We ran LDA on an As dopant on a Se site (AsSe) (site 1 of 3) in MoSSe [P3m1] (As doping level: 8.33%) (remark: doubtful: the moment doesn't fit the electron count, so bands are partly filled on this k-mesh) and found that its calculated largest energy gap near the Fermi level is 0.325 eV and its calculated energy gap between occupied and unoccupied states is 0.000 eV. Measurements on MoSSe (Janus 1H monolayer, P3m1) find an optical gap of 1.75 eV (monolayer, 77 K, photoluminescence).

We ran r2SCAN on K2Na2ThO4 (potassium sodium thorium oxide) [C2/m] and found that its calculated largest energy gap near the Fermi level is 2.427 eV and its calculated energy gap between occupied and unoccupied states is 2.427 eV.

When InAl3As3Sb [C2] is calculated with HSE06, the calculated largest energy gap near the Fermi level is 1.313 eV and the calculated energy gap between occupied and unoccupied states is 1.313 eV.

We ran vdW-DF-cx on Ruddlesden-Popper Ba2ZrO4 [I4/mmm] and found that its calculated largest energy gap near the Fermi level is 3.021 eV and its calculated energy gap between occupied and unoccupied states is 3.021 eV.

We ran HSE06 on Se substituting for Cl (4-fold site) in KMgCl3 [P4/mbm] (1 in 24) and found that its calculated largest energy gap near the Fermi level is 2.815 eV, its calculated energy gap between occupied and unoccupied states is 1.718 eV, its total spin magnetic moment of the cell is 1 μB and its maximum spin magnetic moment on a single atom is 0.628 μB.

We ran HSE06 on a Co dopant on a Hf site (CoHf) in tetragonal HfO2 (Co doping level: 25%) and found that its calculated largest energy gap near the Fermi level is 2.279 eV, its calculated energy gap between occupied and unoccupied states is 2.120 eV, its total spin magnetic moment of the cell is 5 μB and its maximum spin magnetic moment on a single atom is 3.288 μB. When HfO2 (phase not stated) is measured, the band gap is 5.6 eV (approximate, gate dielectric).

When CdZnSSe [R3m] is calculated with WC, the calculated largest energy gap near the Fermi level is 0.588 eV and the calculated energy gap between occupied and unoccupied states is 0.588 eV. In experiments on Cd0.5Zn0.5S0.5Se0.5 (wurtzite, P63mc), the band gap is 2.45 eV (film, 300 K, optical transmission).

When a neutral Sc-on-Sb antisite (ScSb) in K2ScSbTe4 [P2/m] (supercell size: 32 atoms) is calculated with DD-r2SCANH, the calculated largest energy gap near the Fermi level is 2.053 eV and the calculated energy gap between occupied and unoccupied states is 2.053 eV.

We ran DD-PBE0 on an As dopant on a Te site (AsTe) in Rb3TeF [Pm-3m] (1-in-7 replacement) and found that its calculated largest energy gap near the Fermi level is 2.030 eV, its calculated energy gap between occupied and unoccupied states is 0.000 eV, its total spin magnetic moment of the cell is 1 μB and its maximum spin magnetic moment on a single atom is 0.821 μB.

When Ga substituting for In (site 3 of 4) in In4Al4P7As [Pm] (1 in 8) is calculated with vdW-DF-cx, the calculated largest energy gap near the Fermi level is 1.272 eV and the calculated energy gap between occupied and unoccupied states is 1.272 eV.

We ran r2SCAN on a Cd dopant on an In site (CdIn) (site 3 of 4) in Y3ScIn4N8 (yttrium scandium indium nitride) [Cm] (1-in-8 replacement) and found that its calculated largest energy gap near the Fermi level is 1.300 eV and its calculated energy gap between occupied and unoccupied states is 0.000 eV.

When a Hf dopant on a Bi site (HfBi) in pyroxene-type BiGaO3 (1-in-8 replacement) is calculated with DSH, the calculated largest energy gap near the Fermi level is 1.740 eV, the calculated energy gap between occupied and unoccupied states is 1.622 eV, the total spin magnetic moment of the cell is 1 μB and the maximum spin magnetic moment on a single atom is 0.118 μB.